Computed values

- PdAuAgIn (I-4m2): r²SCAN formation energy -0.29 eV atom⁻¹
- RbLiO (Pnma): MACE-MPA-0 (machine-learned potential) formation energy -1.46 eV atom⁻¹
- Sn$_3$ZnO$_4$ (Amm2), two-dimensional (2D) nanosheet, 1-layer-thick film: DFT-LDA (remark: doubtful: it includes the strain energy of another functional's geometry) formation energy -1.24 eV atom⁻¹
- Y$_5$AuCu$_4$ (P4/mmm): MACE-MPA-0 (machine-learned potential) formation energy -0.37 eV atom⁻¹
- Ag$_2$SnS$_2$Se (Cmc2$_1$): r2SCAN+D3(BJ) formation energy -0.33 eV atom⁻¹
- Cs4HF2Br (Pmmm): HSE formation energy -1.82 eV atom⁻¹
- In2Al3P2As3 (C2): TM (remark: doubtful: it includes the strain energy of another functional's geometry) formation energy -0.34 eV atom⁻¹
- BaSrTl$_2$I$_6$ (R3): r²SCAN formation energy -1.63 eV atom⁻¹
- Pt3PdCoNiSi6 (Pm): optB86b-vdW (remark: doubtful: it includes the strain energy of another functional's geometry) formation energy -0.52 eV atom⁻¹
- TaCoAl (P-62m): GGA-PBEsol formation energy -0.38 eV atom⁻¹
- MgAg$_2$I$_4$ (I-42m): r2SCAN+D3(BJ) (remark: doubtful: it includes the strain energy of another functional's geometry) formation energy -0.85 eV atom⁻¹
- PtTaNbS$_4$Se$_2$ (Cm): HSE06+D3(BJ) formation energy -0.99 eV atom⁻¹
- Y$_3$ScGe$_8$ (C222): vdW-DF2 (remark: doubtful: it includes the strain energy of another functional's geometry) formation energy -0.27 eV atom⁻¹
- NbW (Amm2): PET-OMAD-S (machine-learned potential) formation energy -0.02 eV atom⁻¹
- Mg2AuSn (P4/mmm): r²SCAN formation energy -0.35 eV atom⁻¹
- MgBeCd2Te4 (Cm): OFR2 (remark: doubtful: it includes the strain energy of another functional's geometry) formation energy -0.54 eV atom⁻¹
- Mg$_5$Pd$_4$Ni (P4/mmm): r²SCAN formation energy -0.59 eV atom⁻¹
- Sr$_8$S$_2$TeSe$_5$ (Immm): MACE-MPA-0+D3(BJ) (machine-learned potential) formation energy -2.13 eV atom⁻¹
- Rb3NbSe3Te (Cmc21): GGA-PBEsol formation energy -0.99 eV atom⁻¹
- Pt7Cu2 (P-31m): r²SCAN formation energy -0.10 eV atom⁻¹
- YSc$_2$Hf$_3$N$_6$ (C2/m): TM (remark: doubtful: it includes the strain energy of another functional's geometry) formation energy -1.97 eV atom⁻¹
- Zr2VCu3 (R-3m): GGA-PBEsol formation energy -0.05 eV atom⁻¹
- chalcopyrite (CuFeS$_2$): r²SCAN (remark: not the ground state; doubtful) formation energy -0.26 eV atom⁻¹; vs experiment: formation enthalpy -193.6 kJ/mol (298.15 K)
- Rh$_3$Pt$_{12}$Cu (P4/mmm): WC (remark: doubtful: it includes the strain energy of another functional's geometry) formation energy -0.02 eV atom⁻¹